When monoclinic MgGeO3 (magnesium metagermanate) [P21/m, #11] is calculated with DFT (LDA) (remark: without LO-TO splitting), the highest phonon wavenumber at q = 0 (without LO–TO splitting) is 868 cm^-1. Experiment gives MgGeO3 (R-3) a highest zone-centre phonon of 722 cm⁻¹ (powder, Raman and infrared spectroscopy).
When tetragonal Y2CoPtB [P4/mmm, #123] (+3% biaxial strain in the (110) plane, other dimensions held) is calculated with DFT-r2SCAN, the density of electronic states g(E) within roughly 0.2 eV on either side of the Fermi level is 0.652 states/eV per atom, the strain-induced change in total energy is 27.02 meV per atom and the mean in-plane stress (negative in compression) is 7.355 GPa.
We ran DFT-HSE06 on orthorhombic Hf3Au6Zn2Ga [Immm, #71] and found that its calculated band-gap energy is 0.00 eV.
When Cd2Hg2ZnSe5 [Imm2] is calculated with DFT-r2SCAN, the ρ is 6.489 g/cm³, the mean nearest-neighbor separation is 2.606 Å, the cell length a is 4.267 Å, the b lattice parameter is 4.271 Å, the cell length c is 30.51 Å and the mean bond length between the Se site and its 4 nearest neighbours is 2.625 Å.
We ran DFT-r2SCAN on monoclinic Hf2TaNb3C4 [C2, #5] and found that its mean nearest-neighbour (NN) distance of niobium for a coordination number of 4 is 2.189 Å and its mean nearest-neighbour (NN) distance of tantalum for a coordination number of 4 is 2.173 Å.
We ran MACE-MPA-0 (machine-learned potential) on monoclinic BaSrNb4O12 (SBN50) [P2/m, #10] and found that its θD from elastic constants is 429.1 K.
When orthorhombic Ti3Nb3Pt2 [Pmm2, #25] is calculated with DFT-r2SCAN, the density of electronic states g(E) within roughly 0.2 eV on either side of the Fermi level is 0.601 states/eV per atom.
We ran DFT-PBEsol on cubic FeIr7 [Fm-3m, #225] (at 20 GPa) (remark: not the ground state) and found that its calculated band-gap energy is 0.00 eV.